DFT results

With HSE06, we obtain for SnInAu$_{5}$Co (#6) a calculated band gap of 0.00 eV.
With HSE06, we obtain for CoIn2Te4 (C2) (remark: doubtful) a calculated band gap of 0.95 eV.
Calculations on the (110) CuRh$_{4}$Zr$_{5}$ surface (#123) (d$_{slab}$ = 4.6 Å) with r2SCAN yield a calculated band gap of 0.00 eV.
With GW (G₀W₀@HSE06), we obtain for Mg$_{5}$SrTe$_{2}$Se$_{4}$ (#5) a calculated band gap of 2.64 eV.
Calculations on the (110) InNbTi$_{2}$ surface (#225) (d$_{slab}$ = 11.6 Å) with HSE06 yield a calculated band gap of 0.00 eV.
With HSE06, we obtain for the (100) CuRh$_{3}$ surface (#139) (d$_{slab}$ = 5.6 Å) a calculated band gap of 0.00 eV.
With HSE06, we obtain for the (10$\bar{1}$0) BiCuCa surface (#189) (d$_{slab}$ = 6.2 Å) (remark: doubtful) a calculated band gap of 0.29 eV.
Calculations on the (001) La$_{2}$Sb surface (#62) (d$_{slab}$ = 5.2 Å) with PBEsol yield a calculated band gap of 0.00 eV. Experimentally, bulk La2Sb (I4/mmm) has a band gap of 0 eV (a metal, no gap).
Calculations on a (100) slab of Zn$_{2}$Pd$_{2}$Zr (thickness t ≈ 11 Å (ordered-cell indices)) with TM yield a calculated band gap of 0.00 eV.
Calculations on the (10-10) surface of Sc2PdGa3 (P63/mmc) (13.7 Å film) with r2SCAN yield a calculated band gap of 0.00 eV.
With HSE06, we obtain for the (100) surface of Na2UO4 (Pbam) (14.2 Å film) a calculated band gap of 3.60 eV.
Calculations on the (100) surface of CsK2Au2 (Cmc21) (7.7 Å film) with PBEsol yield a calculated band gap of 0.00 eV.